{"compound": "HfIrSi2", "space_group": "Pmn21", "system": "(100) surface, 6.1 Å film", "method": "PBE", "surface energy [J/m²]": 1.45}
{"compound": "CuSe2", "space_group": "Pnnm", "system": "(100) surface, 9.9 Å film", "method": "PBEsol", "mean distance to the nearest neighbour [Å]": 2.382, "distance between the film's outermost nuclei [Å]": 9.305, "shortest distance between two atoms [Å]": 2.353}
{"compound": "BiSbSeTe2", "space_group": "C2/m", "system": "sheet, 1 layer", "method": "PBE+D3(BJ)", "mean electron effective mass [electron masses]": 0.10}
{"compound": "Mg2Cd2ZnHgO6", "space_group": "No. 8", "method": "SevenNet-0+D3(BJ) (machine-learned potential)", "transverse speed of sound in a polycrystal [km/s]": 1.998, "elastic Debye temperature [K]": 276.9}
{"compound": "ordered NaTa0.5Nb0.5S3", "space_group": "No. 146", "method": "PBE", "density [g/cm³]": 3.903, "mean distance to the nearest neighbour [Å]": 2.407, "lattice constant a [Å]": 6.697, "lattice constant c [Å]": 16.83, "mean distance from Na to its 6 nearest neighbours [Å]": 2.922}
{"compound": "LaPtNiSi2", "space_group": "I4mm", "system": "(100) surface, 6.3 Å film", "method": "PBEsol", "mean distance to the nearest neighbour [Å]": 2.471, "distance between the film's outermost nuclei [Å]": 4.214, "shortest distance between two atoms [Å]": 2.229}
{"compound": "Cd2ZnS2Se", "space_group": "No. 44", "system": "(010) surface plane, 6.1 Å thin film", "method": "PBEsol", "computed smallest direct gap [eV]": 1.609}
{"compound": "SnCSi6", "space_group": "No. 6", "method": "RPBE", "remark": "doubtful: it includes the strain energy of another functional's geometry", "formation energy [eV per atom]": 0.18}
{"compound": "CuPt-ordered GaP0.5As0.5", "method": "PBE+D3(BJ)", "formation energy [eV per atom]": -0.34}
{"compound": "β-antimony tetroxide", "space_group": "No. 15", "system": "(100) surface plane, 8.7 Å thin film", "method": "LAK", "computed band gap [eV]": 0.00, "experiment": "bulk SbO2 (Pna21): band gap 3.26 eV (powder, UV-vis absorption at room temperature)"}
{"compound": "cubic CsO4Cl", "space_group": "No. 216", "system": "(110) surface plane, 5.7 Å thin film", "method": "PBE0@PBE", "remark": "doubtful: the cells may differ in a second way, such as a distortion that only some of them made, so their differences needn't come from the stated change", "ionization potential [eV]": 8.71}
{"compound": "Ni2GaAs", "space_group": "No. 26", "system": "(010) surface plane, 5.8 Å thin film", "method": "PBE", "work function [eV]": 4.65}
{"compound": "zabuyelite (Li2CO3)", "space_group": "C2/c", "system": "(001) surface, 11.5 Å film", "method": "PBEsol", "electron affinity [eV]": 0.81}
{"compound": "thortveitite-type lutetium pyrosilicate", "system": "(110) surface plane, 5.3 Å thin film", "method": "HSE06", "computed band gap [eV]": 5.19, "experiment": "bulk Lu2Si2O7 (C2/m): optical gap 7.15 eV (10 K, exciton peak in synchrotron VUV luminescence excitation)"}
{"compound": "ordered In0.25Ga0.25Al0.5N", "space_group": "No. 111", "method": "mBJ", "computed widest gap near the Fermi level [eV]": 2.906, "computed gap between filled and empty levels [eV]": 2.906}
{"compound": "ordered W0.5Mo0.5SeTe", "space_group": "No. 156", "method": "r²SCAN", "computed widest gap near the Fermi level [eV]": 0.392, "computed gap between filled and empty levels [eV]": 0.392}
{"compound": "α-ZrSi", "space_group": "Pnma", "method": "LDA", "density of states within about 0.2 eV of the Fermi level [states/eV per atom]": 0.260}
{"compound": "ordered In0.5Ga0.5Se", "space_group": "No. 160", "system": "neutral In vacancy defect (VIn), 28-site supercell, all Δμ = 0 relative to the elemental phases", "method": "PBE+D3", "remark": "doubtful: it includes the strain energy of another functional's geometry", "formation energy [eV]": 2.91}
{"compound": "ordered Sn0.25Si0.75O2", "space_group": "No. 5", "method": "r²SCAN", "computed band gap [eV]": 4.27}
{"compound": "ordered Nb3Al0.5Ga0.5", "space_group": "No. 200", "system": "neutral Al on the Ga site (AlGa), 32-site supercell, all Δμ = 0 relative to the elemental phases", "method": "r2SCAN+rVV10+SOC", "remark": "doubtful: it includes the strain energy of another functional's geometry", "formation energy [eV]": 0.11}
{"compound": "ThCr2Si2-type LaCo2P2", "space_group": "No. 139", "system": "Cl-on-P substitution (ClP), doped with 25% chlorine", "method": "LDA", "density of states within about 0.4 eV of the Fermi level [states/eV per atom]": 0.839}
{"compound": "LiZnPTe3Se", "space_group": "No. 1", "method": "PET-OMAD-S (machine-learned potential)", "remark": "doubtful: the cell and its end members may not have kept one structure", "energy of mixing from LiZnPTe4 and LiZnPSe4 in the I-4 structure [meV/atom]": -9.427}
{"compound": "beta-magnesium silicide", "system": "(110) surface plane, 6.7 Å thin film", "method": "r²SCAN", "mean distance to the nearest neighbour [Å]": 2.695, "distance between the film's outermost nuclei [Å]": 4.629, "shortest distance between two atoms [Å]": 2.662}
{"compound": "ordered AlTe0.25Se0.375S0.375", "space_group": "No. 8", "system": "isolated sheet, 2-layer stack", "method": "vdW-DF-C09", "remark": "doubtful", "electron affinity [eV]": 3.85}
{"compound": "ordered PbS0.5Se0.5", "space_group": "No. 123", "system": "(110) surface plane, 9.0 Å thin film", "method": "r²SCAN", "ionization potential [eV]": 4.42}
{"compound": "ordered AlP0.2As0.8", "space_group": "No. 8", "system": "(010) surface plane, 8.0 Å thin film", "method": "HSE06@PBE", "computed band gap [eV]": 1.84}
{"compound": "ordered K2.5Na0.5SbO4", "space_group": "No. 3", "system": "N-on-O substitution (NO) (site 2 of 4), doped with 12.5% nitrogen", "method": "HSE06@PBE", "computed gap between filled and empty levels [eV]": 2.661, "net spin moment of the cell [μB]": 1, "largest spin moment on one atom [μB]": 0.296}
{"compound": "MnP-type platinum silicide", "system": "(001) surface plane, 6.0 Å thin film", "method": "r²SCAN", "density of states within about 0.2 eV of the Fermi level [states/eV per atom]": 0.486}
{"compound": "Fe3Co2Pt", "space_group": "No. 123", "system": "(110) surface plane, 3.9 Å thin film", "method": "SevenNet-0 (machine-learned potential)", "surface energy [J/m²]": 1.78}
{"compound": "Hf2ZrSe6", "space_group": "No. 12", "system": "isolated sheet, 3-layer stack", "method": "PBE0@PBE", "ionization potential [eV]": 6.21}
{"compound": "L11 PtCu", "space_group": "No. 166", "system": "neutral Pt on the Cu site (PtCu), Pt-rich limit, 32-atom supercell", "method": "MACE-MPA-0 (machine-learned potential)", "formation energy [eV]": -0.07}
{"compound": "GaAl2As2P", "space_group": "No. 8", "system": "(010) surface plane, 6.0 Å thin film", "method": "HSE06@PBE", "computed smallest direct gap [eV]": 1.338}